Computed values

At the DFT (r2SCAN) level, TiTl2Ge3O9 (P63/m) shows a frequency of the highest phonon mode of 940 cm^-1.

According to r²SCAN+U, HoCrTeO6 (P-31c) has a frequency of the highest phonon mode of 747 cm^-1, a ⟨ω_ph⟩ of 396 cm^-1, a Debye temp. (from avg. phonon frequency) of 760 K, a widest phononic band gap of 65 cm^-1, a zero-point vibrational energy of 73.7 meV atom⁻¹ and a specific heat at constant volume at 298 K of 0.370 J/g·K.

At the DFT (r2SCAN) level, Zn2Ca (Imma) shows a frequency of the highest phonon mode of 206 cm^-1, a ⟨ω_ph⟩ of 132 cm^-1, a Debye temp. (from avg. phonon frequency) of 252 K, a widest phononic band gap of 0 cm^-1, a zero-point vibrational energy of 24.5 meV atom⁻¹ and a specific heat at constant volume at 298 K of 0.422 J/g·K.

At the r²SCAN+U level, ULi2Br6 (C2/m) shows a frequency of the highest phonon mode of 305 cm^-1, a highest zone-center longitudinal optical phonon frequency of 302 cm^-1, a ⟨ω_ph⟩ of 116 cm^-1, a Debye temp. (from avg. phonon frequency) of 222 K, a widest phononic band gap of 20 cm^-1 and a zero-point vibrational energy of 21.6 meV atom⁻¹.

At the DFT (r2SCAN) level, Rh3La (R-3m) shows a frequency of the highest phonon mode of 263 cm^-1, a ⟨ω_ph⟩ of 128 cm^-1, a Debye temp. (from avg. phonon frequency) of 246 K, a widest phononic band gap of 0 cm^-1, a zero-point vibrational energy of 23.8 meV atom⁻¹ and a specific heat at constant volume at 298 K of 0.215 J/g·K.

According to DFT (r2SCAN), CoNd2BaS5 (I4/mcm) has a frequency of the highest phonon mode of 402 cm^-1, a highest zone-center longitudinal optical phonon frequency of 398 cm^-1, a ⟨ω_ph⟩ of 172 cm^-1, a Debye temp. (from avg. phonon frequency) of 330 K, a widest phononic band gap of 69 cm^-1 and a zero-point vibrational energy of 32.0 meV atom⁻¹.

At the r²SCAN+U level, Mn3P4O14 (P-1) (remark: has imaginary modes; may be too low, without LO-TO splitting) shows a frequency of the highest phonon mode of 1206 cm^-1.

According to r²SCAN+rVV10, CdS (R3m) has a frequency of the highest phonon mode of 301 cm^-1, a ⟨ω_ph⟩ of 175 cm^-1, a Debye temp. (from avg. phonon frequency) of 335 K, a widest phononic band gap of 86 cm^-1, a zero-point vibrational energy of 32.5 meV atom⁻¹ and a specific heat at constant volume at 298 K of 0.320 J/g·K. When CdS (P63mc) is measured, the Debye temperature is 215 K (from elastic constants, low-temperature limit, T = 0).

At the r²SCAN+rVV10 level, AlGa2AsTe3 (Cm) shows a frequency of the highest phonon mode of 379 cm^-1, a highest zone-center longitudinal optical phonon frequency of 377 cm^-1, a ⟨ω_ph⟩ of 157 cm^-1, a Debye temp. (from avg. phonon frequency) of 301 K, a widest phononic band gap of 24 cm^-1 and a zero-point vibrational energy of 29.2 meV atom⁻¹.

At the r²SCAN+rVV10 level, Al3Bi5Cl12 (R-3c) shows a frequency of the highest phonon mode of 520 cm^-1, a highest zone-center longitudinal optical phonon frequency of 520 cm^-1, a ⟨ω_ph⟩ of 167 cm^-1, a Debye temp. (from avg. phonon frequency) of 321 K, a widest phononic band gap of 153 cm^-1 and a zero-point vibrational energy of 31.1 meV atom⁻¹.

At the r²SCAN+rVV10 level, 1T-HfSe2 (P-3m1) shows a frequency of the highest phonon mode of 233 cm^-1, a highest zone-center longitudinal optical phonon frequency of 231 cm^-1, a ⟨ω_ph⟩ of 141 cm^-1, a Debye temp. (from avg. phonon frequency) of 270 K, a widest phononic band gap of 0 cm^-1 and a zero-point vibrational energy of 26.2 meV atom⁻¹.

At the DFT (r2SCAN) level, CrB-type VB (Cmcm) shows a frequency of the highest phonon mode of 818 cm^-1, a ⟨ω_ph⟩ of 478 cm^-1, a Debye temp. (from avg. phonon frequency) of 917 K, a widest phononic band gap of 142 cm^-1, a zero-point vibrational energy of 88.9 meV atom⁻¹ and a specific heat at constant volume at 298 K of 0.527 J/g·K.

At the DFT (r2SCAN) level, CaWO4 (I41/a) shows a frequency of the highest phonon mode of 931 cm^-1, a ⟨ω_ph⟩ of 375 cm^-1, a Debye temp. (from avg. phonon frequency) of 719 K, a widest phononic band gap of 328 cm^-1, a zero-point vibrational energy of 69.7 meV atom⁻¹ and a specific heat at constant volume at 298 K of 0.389 J/g·K. When it is measured, the Debye temperature is 246.5 K (from elastic constants extrapolated to 0 K, counting 2 ions (Ca, WO4) per formula unit).

At the DFT (r2SCAN) level, alpha-MoSi2 (I4/mmm) shows a frequency of the highest phonon mode of 462 cm^-1, a ⟨ω_ph⟩ of 294 cm^-1, a Debye temp. (from avg. phonon frequency) of 564 K, a widest phononic band gap of 0 cm^-1, a zero-point vibrational energy of 54.6 meV atom⁻¹ and a specific heat at constant volume at 298 K of 0.414 J/g·K. In the lab, it shows a Debye temperature of 759 K (single crystal, from elastic constants, from pulse-echo elastic constants at room temperature).

At the r²SCAN+rVV10 level, La2CaTe4 (I-42d) shows a frequency of the highest phonon mode of 190 cm^-1, a highest zone-center longitudinal optical phonon frequency of 190 cm^-1, a ⟨ω_ph⟩ of 102 cm^-1, a Debye temp. (from avg. phonon frequency) of 195 K, a widest phononic band gap of 0 cm^-1 and a zero-point vibrational energy of 18.9 meV atom⁻¹.

At the DFT (r2SCAN) level, AlCuSiSe4 (I-4) shows a frequency of the highest phonon mode of 443 cm^-1, a highest zone-center longitudinal optical phonon frequency of 436 cm^-1, a ⟨ω_ph⟩ of 200 cm^-1, a Debye temp. (from avg. phonon frequency) of 384 K, a widest phononic band gap of 110 cm^-1 and a zero-point vibrational energy of 37.2 meV atom⁻¹.

According to r²SCAN+rVV10, BiYTe3 (P21/m) has a frequency of the highest phonon mode of 198 cm^-1, a highest zone-center longitudinal optical phonon frequency of 198 cm^-1, a ⟨ω_ph⟩ of 96 cm^-1, a Debye temp. (from avg. phonon frequency) of 184 K, a widest phononic band gap of 0 cm^-1 and a zero-point vibrational energy of 17.9 meV atom⁻¹.

According to r²SCAN+U, AgCrF6 (P-1) has a frequency of the highest phonon mode of 723 cm^-1, a highest zone-center longitudinal optical phonon frequency of 723 cm^-1, a ⟨ω_ph⟩ of 294 cm^-1, a Debye temp. (from avg. phonon frequency) of 563 K, a widest phononic band gap of 24 cm^-1 and a zero-point vibrational energy of 54.6 meV atom⁻¹.

According to DFT (r2SCAN), half-Heusler ZnNiSb has a frequency of the highest phonon mode of 222 cm^-1, a ⟨ω_ph⟩ of 148 cm^-1, a Debye temp. (from avg. phonon frequency) of 283 K, a widest phononic band gap of 23 cm^-1, a zero-point vibrational energy of 27.4 meV atom⁻¹ and a specific heat at constant volume at 298 K of 0.291 J/g·K.

According to r²SCAN+rVV10, CH2N4 (P1) has a frequency of the highest phonon mode of 3291 cm^-1, a highest zone-center longitudinal optical phonon frequency of 3291 cm^-1, a ⟨ω_ph⟩ of 1009 cm^-1, a Debye temp. (from avg. phonon frequency) of 1935 K, a widest phononic band gap of 1134 cm^-1 and a zero-point vibrational energy of 187.6 meV atom⁻¹.

At the r²SCAN+rVV10 level, B2 CaTe (remark: has imaginary modes; may be too low, without LO-TO splitting) shows a frequency of the highest phonon mode of 225 cm^-1.

According to DFT (r2SCAN), K2MgC2O6 (R-3m) has a frequency of the highest phonon mode of 1570 cm^-1, a highest zone-center longitudinal optical phonon frequency of 1570 cm^-1, a ⟨ω_ph⟩ of 508 cm^-1, a Debye temp. (from avg. phonon frequency) of 975 K, a widest phononic band gap of 280 cm^-1 and a zero-point vibrational energy of 94.5 meV atom⁻¹.

According to r²SCAN+U, CsMnF4·2H2O (C2/c) has a frequency of the highest phonon mode of 3521 cm^-1, a highest zone-center longitudinal optical phonon frequency of 3521 cm^-1, a ⟨ω_ph⟩ of 750 cm^-1, a Debye temp. (from avg. phonon frequency) of 1439 K, a widest phononic band gap of 1723 cm^-1 and a zero-point vibrational energy of 139.5 meV atom⁻¹.

At the r²SCAN+rVV10 level, NbAu3Te4 (P-43m) shows a frequency of the highest phonon mode of 232 cm^-1, a highest zone-center longitudinal optical phonon frequency of 226 cm^-1, a ⟨ω_ph⟩ of 113 cm^-1, a Debye temp. (from avg. phonon frequency) of 217 K, a widest phononic band gap of 56 cm^-1 and a zero-point vibrational energy of 21.1 meV atom⁻¹.